Simulation summary

Within GGA-PBEsol, Cu2CrGeSe4 (I-42m) (+1.5% biaxial strain in the (001) plane) is found to have a density of electronic states g(E) within roughly 0.2 eV on either side of the Fermi level of 0.427 states/eV per atom, an electron spin polarization in an energy window around EF of 77.24 %, a largest local magnetic moment (spin contribution) of 3.254 μB, an energy difference ΔE with respect to the unstrained lattice of 1.183 meV atom⁻¹ and a mean in-plane stress σ∥ (positive = tensile) of 0.765 GPa.
Ti2Nb2C3 (C2/m) (on the lattice of W2Nb2C3) was studied in GGA-PBEsol, where its density of electronic states g(E) within roughly 0.2 eV on either side of the Fermi level equals 0.386 states/eV per atom.
Cr3Os (Pm-3n) was studied in WC (remark: doubtful: the average over energy may be far from the value at the Fermi level itself, and can even change the other way), where its density of electronic states g(E) within roughly 0.2 eV on either side of the Fermi level equals 1.347 states/eV per atom.
Within HSE06 hybrid DFT, purple plague (AuAl2) (Fm-3m) is found to have a density of electronic states g(E) within roughly 0.2 eV on either side of the Fermi level of 0.258 states/eV per atom and a ⟨vF⟩ of 12.89 10⁵ m/s.
Within DFT-LDA, HfNbCPb (P-3m1) is found to have a density of electronic states g(E) within roughly 0.2 eV on either side of the Fermi level of 0.412 states/eV per atom.
Within r2SCAN-L, CuGePSe (R3m) (+1.5% biaxial strain in the (10-10) plane) is found to have a density of electronic states g(E) within roughly 0.2 eV on either side of the Fermi level of 0.160 states/eV per atom and a ⟨vF⟩ of 3.620 10⁵ m/s.
Pt2Pd3Cu (P4/mmm) (-0.8% uniaxial strain along [100]) was studied in GGA-PBEsol, where its density of electronic states g(E) within roughly 0.2 eV on either side of the Fermi level equals 1.518 states/eV per atom, its energy difference ΔE with respect to the unstrained lattice equals 0.568 meV atom⁻¹ and its longitudinal stress in uniaxial tension (+) or compression (−) equals -1.695 GPa.
Within GGA-PBEsol, Cu4Zn3 (Immm) is found to have a density of electronic states g(E) within roughly 0.2 eV on either side of the Fermi level of 0.267 states/eV per atom, an arithmetic mean of the Voigt and Reuss shear moduli of 43.61 GPa, a VRH Young's modulus of 118.6 GPa, a Voigt-Reuss-Hill Poisson ratio ν_VRH of 0.360, an isotropic aggregate VP of 4.757 km s⁻¹ and a polycrystalline transverse sound velocity of 2.227 km s⁻¹.
Within GGA-PBEsol, D019 Fe3Ge (+2.4% uniaxial strain along [0001], other dimensions held) is found to have a density of electronic states g(E) within roughly 0.2 eV on either side of the Fermi level of 0.678 states/eV per atom, an electron spin polarization in an energy window around EF of -27.84 %, a largest local magnetic moment (spin contribution) of 2.116 μB and a longitudinal stress in uniaxial tension (+) or compression (−) of 7.822 GPa. Experiment gives unstrained Fe3Ge (hexagonal kagome, Mn3Sn type, P63/mmc) an ordered moment of 2 μB (for Fe).
NdRu2AsP (I4mm) (on the lattice of LaRu2AsP) was studied in GGA-PBEsol (remark: doubtful), where its density of electronic states g(E) within roughly 0.2 eV on either side of the Fermi level equals 1.929 states/eV per atom and its electron spin polarization in an energy window around EF equals 73.43 %.
Zr2CoNiSi2 (R-3m) was studied in r2SCAN meta-GGA, where its density of electronic states g(E) within roughly 0.2 eV on either side of the Fermi level equals 0.714 states/eV per atom.
Within OFR2, TaCo (P4/mmm) (on the lattice of TaPd) is found to have a density of electronic states g(E) within roughly 0.2 eV on either side of the Fermi level of 1.292 states/eV per atom, a ⟨vF⟩ of 3.904 10⁵ m/s and a largest local magnetic moment (spin contribution) of 0.005 μB.
Within GGA-PBEsol, Ti5W (Amm2) is found to have a density of electronic states g(E) within roughly 0.2 eV on either side of the Fermi level of 1.461 states/eV per atom.
Within HISS, Zr6CrSb2 (P-62m) (-1.5% uniaxial strain along [1-100], other dimensions held) is found to have a density of electronic states g(E) within roughly 0.2 eV on either side of the Fermi level of 0.398 states/eV per atom, an energy difference ΔE with respect to the unstrained lattice of 3.213 meV atom⁻¹ and a longitudinal stress in uniaxial tension (+) or compression (−) of -3.335 GPa.
Hf2Pd3Au4 (C2/m) (+2.4% uniaxial strain along [010], other dimensions held) was studied in GAM, where its density of electronic states g(E) within roughly 0.2 eV on either side of the Fermi level equals 0.387 states/eV per atom.
Within DFT-LDA, Hf2Al2C3 (C2/m) is found to have a density of electronic states g(E) within roughly 0.2 eV on either side of the Fermi level of 0.295 states/eV per atom.
Mo4Pt5Pd (P4/mmm) was studied in DFT-LDA, where its density of electronic states g(E) within roughly 0.2 eV on either side of the Fermi level equals 0.886 states/eV per atom.
Within WC, Ba6MgAu (I4/mmm) is found to have a density of electronic states g(E) within roughly 0.2 eV on either side of the Fermi level of 1.212 states/eV per atom.
Ti3Pd2PtGe2Si (Amm2) (+1% uniaxial strain along [001]) was studied in OFR2, where its density of electronic states g(E) within roughly 0.2 eV on either side of the Fermi level equals 0.518 states/eV per atom.
Within DFT-LDA, YPd2Mg3 (P6/mmm) is found to have a density of electronic states g(E) within roughly 0.2 eV on either side of the Fermi level of 0.582 states/eV per atom.
Within GGA-PBEsol, Pd2AgCu2In (P3m1) is found to have a density of electronic states g(E) within roughly 0.2 eV on either side of the Fermi level of 0.332 states/eV per atom.
IrRu3 (C2/m) was studied in r2SCAN meta-GGA, where its density of electronic states g(E) within roughly 0.2 eV on either side of the Fermi level equals 0.941 states/eV per atom and its ⟨vF⟩ equals 6.436 10⁵ m/s.
V3Ru4Zn (R-3m) was studied in r2SCAN meta-GGA, where its density of electronic states g(E) within roughly 0.2 eV on either side of the Fermi level equals 0.656 states/eV per atom, its arithmetic mean of the Voigt and Reuss shear moduli equals 117.6 GPa, its VRH Young's modulus equals 306.5 GPa, its elastic constant C11 equals 417.5 GPa, its elastic constant C12 equals 181.0 GPa and its elastic constant C13 equals 179.9 GPa.
Mn2AlB2 MAB phase (+2.4% biaxial strain in the (100) plane) was studied in DFT-LDA, where its density of electronic states g(E) within roughly 0.2 eV on either side of the Fermi level equals 0.550 states/eV per atom, its electron spin polarization in an energy window around EF equals 42.16 % and its largest local magnetic moment (spin contribution) equals 0.535 μB. Experiment gives unstrained Mn2AlB2 (Cmmm) an ordered moment of 0.71 μB (for Mn, at 1.6 K, by neutron diffraction).